Calculated properties

With r²SCAN, we obtain for SrPd₂Ge₂ (space group I4/mmm, tetragonal) an atomic volume of 20 Å³/atom.
With the RPA on the bulk modulus (on r2SCAN's orbitals), we obtain for MoZn₇ (space group Fm3̄m, cubic) a B_RPA of 106 GPa.
Calculations on Y2Pt2In (space group P4/mbm) with r²SCAN yield a bulk modulus K of 107 GPa.
Calculations on AgZn₂AlTe₄ (space group I4̄2m, tetragonal) with AFQMC on the volume (with the RPA's size correction) yield a bulk modulus from auxiliary-field quantum Monte Carlo of 53.6 GPa, a V_0 (AFQMC) of 29.34 Å³/atom and an AFQMC volume correction of -1.0 %.
Calculations on Rb2S5 (space group P212121) with diffusion Monte Carlo on cohesion (with LDA's fixed nodes) yield a diffusion Monte Carlo cohesive energy of 2.99 eV/atom.
Calculations on NiAs-type TiSb with r²SCAN yield a calculated density of 6.39 g/cm³, an energy relative to competing phases of -54 meV atom⁻¹, a cohesive energy of 4.18 eV/atom and a density of states at the Fermi level of 0.77 per eV per atom.
Calculations on LiNO₃ (space group R3̄c, rhombohedral) with r2SCAN+rVV10 yield a modulus of rigidity (G) of 35 GPa and a modulus of elasticity in tension of 85 GPa.
Calculations on alpha-SnWO₄ with r²SCAN yield a calculated density of 7.36 g/cm³, an energy relative to competing phases of 2 meV atom⁻¹ and a cohesive energy of 5.79 eV/atom.
With r²SCAN, we obtain for TiW₃N₄ (space group Pm3̄m, cubic) an atomic volume of 10 Å³/atom.
As measured, BaTiO3 (P4mm) has a formation enthalpy of -394.8 kcal/mol. With r²SCAN, we obtain for rhombohedral BaTiO₃ a ΔE_f of -3.4 eV/atom.
Experiment gives Cr2AlC (P63/mmc) a bulk modulus of 166 GPa (compression in a diamond-anvil cell). Calculations on Cr₂AlC MAX phase (space group P6₃/mmc, hexagonal) with r²SCAN yield a bulk modulus K of 167 GPa.
With HSEsol, we obtain for Mg₅TeSe₄ (space group I4̄m2, tetragonal) (remark: the crystal is unstable) a reaction energy ΔE_rxn for decomposition releasing Se(s) of 2.785 eV per Se atom.